With PBEsol, we obtain for K4CaSnSe2Te2 in Pm, #6 (lattice fixed to that of K4SnPbSe2Te2) (remark: doubtful) a static dielectric constant κ of 9.7. With PET-OMAD-S+D3(BJ) (machine-learned potential), we obtain for CsRbIn2Br6 in Cm, #8 a cell volume per atom of 36.9 Å^3/atom. With r2SCAN+rVV10, we obtain for rock-salt lead(II) selenide in Fm-3m, #225 (under biaxial strain of -0.5% in the (110) plane) a strain-induced change in total energy of 0.471 meV atom⁻¹ and an avg. in-plane stress (+ = tension) of -0.523 GPa. Calculations on Na3In3SeS5 in P31m with r2SCAN yield a calculated minimum vertical band gap of 2.456 eV. With PET-OMAD-S (machine-learned potential), we obtain for MgY3N in Pm-3m a cell volume per atom of 22.2 Å^3/atom. Calculations on Ti3Au in Cmcm, #63 with optPBE-vdW yield a DOS within ~0.2 eV of EF of 1.150 states/eV per atom. With HSE06, we obtain for Mg6TiO8 in Fm-3m, #225 (+1.5% uniaxial strain parallel to [001]) a calculated band gap Eg of 5.53 eV. With r2SCAN+rVV10, we obtain for Ti3Pt2CoAl3 in P-62m a formation enthalpy of -0.81 eV/atom. With mBJ, we obtain for NaLiZrSe3 in C2/m (-0.8% biaxial strain in the (001) plane) a calculated minimum vertical band gap of 1.830 eV. Calculations on Ti3NbN4 in Pm-3m with PBEsol yield a cell volume per atom of 9.6 Å^3/atom. Calculations on Mg2Hg3Zn3Se8 in P3m1 with PBEsol yield an incompressibility of 53 GPa. With HSE12s+SOC, we obtain for Zr3PtCu2Al3 in P-62m, #189 a DOS within ~0.2 eV of EF of 0.398 states/eV per atom. Calculations on TaRu5Si4 in P4/mmm with PET-MAD-S 1.6 (machine-learned potential) yield a single-crystal elastic constant C44 of 90.10 GPa, a Poisson's ratio (Hill) of 0.298, a polycrystalline longitudinal sound velocity of 5.977 km/s, a transverse sound velocity vt of the polycrystalline aggregate of 3.206 km/s and a θD from elastic constants of 453.3 K. With r2SCAN, we obtain for Rh3In4 in R-3m, #166 a calculated band gap Eg of 0.00 eV. Calculations on Hg4SSe2Te in P3m1 with PET-OMat-S (machine-learned potential) yield a lowest q = 0 optical phonon frequency ν_opt (minus sign if imaginary) of 18.99 cm-1. Calculations on BeCdPo2 in Pmn21 with PBEsol (remark: doubtful: the gap is so narrow that the bands may be inverted) yield a directionally averaged hole effective mass (harmonic mean) of 0.057 m0. Calculations on La4PAsBiSb in P2/m with PBEsol yield a DOS within ~0.2 eV of EF of 0.175 states/eV per atom, a GH of 34.73 GPa, a Young's modulus E in the Hill approximation of 88.20 GPa, a Poisson's ratio (Hill) of 0.270, a polycrystalline longitudinal sound velocity of 4.057 km/s and a transverse sound velocity vt of the polycrystalline aggregate of 2.278 km/s. Calculations on Al2B3N5 in I-4m2, #119 (pressurized to 2 GPa) with r2SCAN+D4 yield a cell volume per atom of 7.5 Å^3/atom. With HSE12, we obtain for Y3Sc2InN6 in P4/mmm, #123 a calculated minimum vertical band gap of 1.563 eV, a GH of 135.9 GPa, a Young's modulus E in the Hill approximation of 328.4 GPa, a single-crystal elastic constant C11 of 377.4 GPa, a single-crystal elastic constant C12 of 79.64 GPa and a single-crystal elastic constant C13 of 105.7 GPa. Calculations on CdAl2Te4 in P-42m, #111 with r2SCAN (remark: doubtful) yield a directionally averaged hole effective mass (harmonic mean) of 0.636 m0. Calculations on Ta2VFeCo2 in C2/m, #12 with PET-OMat-S (machine-learned potential) yield a cell volume per atom of 13.2 Å^3/atom. With HSE06, we obtain for CaYZn2Ge2 in P-3m1 (on the lattice of CaYCu2Ge2) a lowest q = 0 optical phonon frequency ν_opt (minus sign if imaginary) of 64.81 cm-1. With PBEsol, we obtain for trinickel boride (Ni3B) in R-3c, #167 an incompressibility of 217 GPa. Calculations on Cs2PbCl2Br2 in I4/mmm with LDA yield a cell volume per atom of 36.8 Å^3/atom. Calculations on ordered Sc0.5Al0.5N in Pmc21, #26 with RS-DDH yield a calculated minimum vertical band gap of 3.381 eV. With r2SCAN0, we obtain for Zn2Cd2STe3 in C2 a calculated band gap Eg of 2.62 eV. Calculations on Ba2CuIn in Fm-3m, #225 with r2SCAN yield a cell volume per atom of 35.2 Å^3/atom. With r2SCAN, we obtain for KP3 in I4/mcm, #140 a mass density of 1.767 g/cm^3, a mean nearest-neighbor separation of 2.342 Å, an a of 7.710 Å, a unit-cell edge length c of 8.348 Å and an average nearest-neighbor distance at the 8-coordinate K site of 3.520 Å. With r2SCAN+D3(BJ), we obtain for hawleyite (cadmium(II) sulfide) (-2% uniaxial strain parallel to [001]) a calculated band gap Eg of 1.50 eV. In the lab, unstrained CdS (sphalerite, F-43m) shows a band gap of 2.42 eV (298 K). With PBEsol, we obtain for Cd6S5Se in C222 (remark: doubtful) a static dielectric constant κ of 10.2. Calculations on HfSiO4 in P-421m with PBEsol (remark: without LO-TO splitting) yield a highest Γ-point phonon frequency of 866 cm-1. Experimentally, HfSiO4 (I41/amd) has a highest zone-centre phonon of 1018 cm⁻¹ (Raman spectroscopy). Calculations on LiSrSb in P4/nmm with r2SCAN+SOC (remark: doubtful) yield a directionally averaged hole effective mass (harmonic mean) of 0.277 m0.